Computed values

maslovite (BiPtTe)
functional: r²SCAN
minimum over directions of the r2SCAN phonon-limited resistivity ρ at 300 K: 34.93 micro-ohm cm
ratio of the largest to the smallest principal resistivity calculated with r2SCAN: 1.00
r2SCAN electron-phonon resistivity at 77 K in the Ziman approximation: 7.39 micro-ohm cm
r2SCAN relative temperature coefficient of the electron-phonon resistivity, d(ln ρ)/dT, at 300 K: 0.343 % per K
r2SCAN Drude scattering time τ at 300 K: 9.4 fs
ħω_p (r²SCAN): 3.85 eV

Y3GaO6 (space group Cmc2_1, orthorhombic)
functional: PBE0
calculated minimum direct band gap: 6.33 eV
density: 5.44 g/cm3
formation energy ΔEcp relative to the most competing phases: 5 meV per atom
experimental value: band gap = 5.49 eV (powder, UV-visible absorption)

Zn3BeTe4 (space group P-43m), gap: own
functional: r²SCAN, with independent particles
largest principal value of the long-wavelength refractive index n∞: 2.79
effective single-oscillator energy: 4.8 eV

ordered Mg0.5Hg0.25Zn0.25Te (space group I-42m, tetragonal)
functional: HSE
calculated minimum direct band gap: 1.90 eV
calculated band gap including spin-orbit coupling: 1.61 eV

TiW7 (space group Im-3m, cubic)
functional: Ziman's formula (on r²SCAN's electron-phonon coupling, with PBEsol's spin-orbit correction)
relative increase in electron-phonon resistivity with temperature at 300 K in r²SCAN (spin-orbit correction included, if any): 0.375 % per K

trigonal SrGe2
functional: anisotropic Eliashberg theory in r²SCAN
anisotropic Eliashberg Tc with the r2SCAN functional (incl. SOC correction, if any): 0.0 K

Bi4Te3S3 (space group R3m)
functional: HSE06+D3
net spin moment: 0.0 μB per atom

Sr5Al5Sn (space group P-6m2, hexagonal)
functional: r²SCAN
E_form: -0.4 eV atom⁻¹

Ni3PdSi4 (space group P2_1/m, monoclinic)
functional: r²SCAN
calculated VBM–CBM gap: 0.0 eV

Cs3Ni2F7 (space group I4/mmm, tetragonal)
functional: r²SCAN+U
calculated minimum direct band gap: 4.99 eV

CdSbP (space group C2), temperature: 600, bands: hse06, carriers: electrons, doping: 19
functional: AMSET without the carriers' screening of phonons (r²SCAN's bands fitted to HSE06's, with spin-orbit coupling)
Fröhlich scattering rate for electrons in the pristine material at 600 K: 48.2 per ps
thermoelectric power from AMSET for 10¹⁹ electrons/cm³ at 600 K: -263 μV/K

B33 HfPt, (131) facet
functional: r²SCAN
surface energy per unit area: 2.0 J/m^2